crystal; space group; case; method; remark; result; measured
hexagonal MoNi; P-6m2; -; SevenNet-0 (machine-learned potential); without LO-TO splitting; highest zone-center phonon frequency 226 cm⁻¹; -
tetragonal perovskite O3PbTi; -; +2.4% uniaxial strain along [001]; DFT-PBEsol; doubtful: it relaxed to a cell whose proportions differ from the given one's by over 8%; "energy relative to the unstrained cell 0.232 meV/atom; uniaxial stress, positive in tension 0.265 GPa"; -
TaMoSe3S; P3m1; -; PBE+D3(BJ); -; density of states at the Fermi level 0.516 states/eV per atom; -
monoclinic Ni4P4SrZr; C2/m; at 3 GPa; DFT-PBEsol; -; density of states within about 0.2 eV of the Fermi level 0.321 states/eV per atom; -
rhombohedral LiNaNb2O6; R3; -0.5% biaxial strain in the (10-10) plane; PET-OMAD-S (machine-learned potential); -; "energy relative to the unstrained cell 0.375 meV/atom; mean in-plane stress, positive in tension -1.073 GPa"; -
orthorhombic AsCa3Sb; Pmm2; +2% biaxial strain in the (001) plane; vdW-DF-cx; doubtful; hole mass (harmonic mean over directions) 0.710 m_e; -
alpha-CsI3Pb; Pm-3m; -; AM05; -; bulk modulus 16 GPa; CsI3Pb (Pnma): bulk modulus = 14 GPa (powder, synchrotron XRD in a diamond anvil cell)
trigonal GaInPSb; P3m1; -1.2% biaxial strain in the (0001) plane; PET-OMat-S (machine-learned potential); -; volume 27.7 Å³ per atom; -
orthorhombic PtSi2Zr; Pmc21; -; PET-OMAD-S (machine-learned potential); -; volume 16.2 Å³ per atom; -
orthorhombic AlB3N3Sb; Pmm2; -; PBE+D3(BJ); -; volume 18.1 Å³ per atom; -
TaW3S4Se4; P3m1; -0.5% uniaxial strain along [1-100]; GFN1-xTB (tight binding); -; volume 17.8 Å³ per atom; -
ScCoSi; Pnma; -; DFT (LDA); -; "lattice constant a 6.361 Å; lattice constant b 3.936 Å; lattice constant c 6.623 Å; density 5.287 g/cm³; mean distance to the nearest neighbour 2.404 Å"; a = 6.401 Å (powder, Guinier X-ray diffraction, on the paper's own axes)